Rb2TiO3 [Cmcm] | r2SCAN | volume per atom 17.4 Å³/atom
FeNi12Si3 [P4/mmm] | r2SCAN | volume per atom 10.5 Å³/atom
Ag4Au3Zn [C2/m] | r2SCAN | volume per atom 17.0 Å³/atom
LiSrScCl6 [P-31c] | r²SCAN+rVV10 | volume per atom 25.1 Å³/atom
C12H13Fe2NO6S2 [P-1] | r²SCAN+rVV10 | volume per atom 11.3 Å³/atom [experimental value: volume = 11.97 Å³/atom (150 K, diffraction)]
Ca2Co3O8 [P6_3mc] | r²SCAN+U | volume per atom 11.6 Å³/atom
Na2AuF6 [P2_1/c] | r2SCAN | volume per atom 14.3 Å³/atom
CaIn6Sn2 [P-3m1] | r2SCAN | volume per atom 26.7 Å³/atom